formula  symmetry  system  method  remark  result  experimental value
Ba2SrPbTe4  P2/m  -  N12  -  formation energy -1.27 eV atom⁻¹  -
KAuPSe3  C2/m  -1.2% uniaxial strain along [100]  PBEsol  -  mean atomic volume 26.1 A^3/atom  -
MoNi₄  #166  on the lattice of MoPd4  r²SCAN  -  theoretical band gap 0.00 eV  unstrained MoNi4 (I4/m): band gap 0 eV (metallic, no gap)
chalcopyrite CdSiAs2  I-42d  -  LAK  -  mean atomic volume 25.1 A^3/atom  -
CdMgPb₂Se₆Sn₂  #5  -  PET-OMAD-S (machine-learned potential)  -  mean atomic volume 25.4 A^3/atom  -
Rb2CdPb  Cmcm  -  LAK  doubtful: it includes the strain energy of another functional's geometry  formation energy -0.29 eV atom⁻¹  -
C₁₆H₄Cl₄N₄  #2  -  rVV10  -  theoretical band gap 1.55 eV  -
In5SnAsP2Te  P1  -  MACE-MPA-0 (machine-learned potential)  -  formation energy -0.18 eV atom⁻¹  -
O₂Sr  #62  at 10 GPa  PET-MAD-S 1.6 (machine-learned potential)  -  mean atomic volume 12.8 A^3/atom  O2Sr (I4/mmm) at ambient pressure: volume 13.76 Å³/atom (diffraction)
Cl₂Mn  #36  -  r²SCAN+rVV10  -  largest local spin magnetic moment μ_spin 4.554 μ_B  -
Ti5Ge3Se  P63/mcm  -  MACE-MPA-0 (machine-learned potential)  -  C44 74.02 GPa; ν_VRH 0.290; polycrystalline longitudinal sound velocity 6.466 km s⁻¹; transverse acoustic velocity vT in polycrystalline form 3.515 km s⁻¹; elastic Debye temperature θD 461.8 K  -
Rh₈Ru  #139  +2% biaxial strain in the (001) plane, other dimensions held  GFN1-xTB (tight binding)  -  energy difference ΔE with respect to the unstrained lattice 15.30 meV/atom; direction-averaged in-plane stress σip (positive for tension) 7.518 GPa  -
B₂C₄Mn₂₃  #44  -  PBE  -  magnetic moment per atom 0.49 μ_B/atom  -
CHfN₃Ti₃  #123  -  OFR2  -  density of states within about 0.2 eV of the Fermi energy 0.388 states/eV per atom  -
Cu₂Pt₉Ti  #139  I4/mmm order with 56% unlike pairs  EAM (force field)  -  mean atomic volume 14.4 A^3/atom  -
B4 MgSe  -  -2.25% uniaxial strain along [11-20]  GLLB-SC  -  theoretical direct gap Eg,dir 4.993 eV  unstrained MgSe (zinc blende, F-43m): band gap 4.05 eV (300 K)
CoRu  #164  on the lattice of CoFe  HSE06  -  magnetic moment per atom 1.74 μ_B/atom  -
LaInS2  R-3m  +1.5% biaxial strain in the (0001) plane  PET-OMat-S (machine-learned potential)  -  mean atomic volume 29.7 A^3/atom  -
Al₃Cu₄Ta  #123  -  PBEsol  without LO-TO splitting  highest optical phonon frequency at Γ 308 cm⁻¹  -
Mg2MoO5  Cmcm  -  PBEsol  -  energy at which optical absorption first reaches 10 per micrometre 2.818 eV; reflectance R at λ = 589 nm 19.07 %; index of refraction n for 589 nm light 2.550; extinction coefficient at 589 nm 0.004; index of refraction n for 193 nm light 1.601; extinction coefficient at 193 nm 0.429  -
W2Mo8AlNi  P-1  -  PBEsol  -  density of states within about 0.4 eV of the Fermi energy 0.848 states/eV per atom  -
β-Ge₂Mo  -  +1.2% biaxial strain in the (100) plane  HSE06  -  density of states within about 0.2 eV of the Fermi energy 0.081 states/eV per atom  -
α-B₂Mo  #191  -  WC  -  mean atomic volume 8.7 A^3/atom  volume 8.14 Å³/atom (diffraction)
GeIr  #186  -  HSEsol  -  mean atomic volume 20.1 A^3/atom  GeIr (Pnma): volume 15.37 Å³/atom (diffraction)
Cs₂HfNa₂S₄  #21  -  r²SCAN  -  average electron effective mass 0.53 m0  -
Ag₂Al₃Ni  #156  -  PBEsol+DMFT  -  largest paramagnetic-state d-shell local moment at long times 0.081 μ_B; largest instantaneous d-shell magnetic moment 0.955 μ_B; quasiparticle mass enhancement 1.175  -
CoCrLi₂O₄  #12  +1.5% uniaxial strain along [001], other dimensions held  PBEsol  -  largest local spin magnetic moment μ_spin 2.598 μ_B; energy difference ΔE with respect to the unstrained lattice 1.552 meV/atom; uniaxial stress (tension positive) 4.615 GPa  -
Br₂I₂Na₂Zn  #1  -  r²SCAN  -  mean atomic volume 37.5 A^3/atom  -
AgInS2  Pna21  -  RS-DDH  -  theoretical band gap 1.46 eV  band gap 1.98 eV (300 K, polarized electroreflectance)
GaIn₄Sn₃Zr₈  #139  on the lattice of Zr8In4Al3Ga  PBEsol  -  density of states within about 0.4 eV of the Fermi energy 0.566 states/eV per atom  -
AuCClSe  #63  -  r²SCAN+D3(BJ)  -  mean atomic volume 26.4 A^3/atom  -
C6H14N4O4S2  P-1  at 2 GPa  HSE06+D3  -  length of lattice vector a 5.607 Å; lattice parameter b 7.056 Å; unit-cell parameter c 8.246 Å; theoretical density 1.665 g/cm^3; avg. NN distance rNN 1.144 Å; min. O–1NN distance 1.212 Å  C6H14N4O4S2 (P-1): a = 6.101, b = 7.645, c = 8.446 Å (single crystal, 300 K, single-crystal X-ray diffraction, on the paper's own axes)